## MoSeTe [C2/m], sheet, 2 layers
GLLB-SC results
computed direct gap E_g,dir: 1.502 eV

## orthorhombic ordered Hf0.5Ti0.5Si [Pmc21, No. 26], point defect Ti_i⁰, 32 atoms per supercell, pure elements as reference
PET-MAD-S 1.6 (machine-learned potential) results
E_f: 4.4 eV

## B8 AlAs, (11-20) slab, t_film = 9.4 Å
DFT (PBEsol) results
computed band gap: 0.0 eV
expt.: bulk AlAs (F-43m): band gap = 2.17 eV (300 K, indirect)

## tetragonal NaYBi [I4/mmm, No. 139]
DFT (PBE) results
computed band gap: 0.0 eV

## InGaAlAs3 [Imm2]
PET-OMat-S (machine-learned potential) results
bulk modulus: 58 GPa

## Cd3S2Te [I-4m2]
Stillinger-Weber (force field) results
V/N: 28 Å³ per atom

## monoclinic Y2Al3As2 [C2/m, No. 12], (001) slab, t_film = 21.0 Å
PET-MAD-S 1.6 (machine-learned potential) results
surface formation energy: 0.7 J/m^2

## AuAg9In2 [P4/mmm], neutral In vacancy, 24-atom cell, from the pure elements
DFT (PBEsol) results
remark: doubtful
E_f: 1.1 eV

## hexagonal ZnS, (11-20) slab, t_film = 5.8 Å
r2SCAN meta-GGA results
surface formation energy: 0.5 J/m^2

## polydymite (Ni3S4), point defect V_Ni⁰ (6-fold site), 28-site supercell
DFT (PBEsol) results
electronic DOS in a window of about ±0.4 eV centered on the Fermi energy: 0.586 states/eV per atom

## cubic NiAl [P213, No. 198], (110) slab, t_film = 9.8 Å
DFT (PBE) results
electron work function: 4.5 eV
expt.: NiAl (Pm-3m): work function = 4.8 eV (single crystal, (110) face)

## trigonal Sn2PbSeTe2 [P3m1, No. 156], (11-20) slab, t_film = 4.4 Å
DFT (PBE) results
ionisation energy: 4.5 eV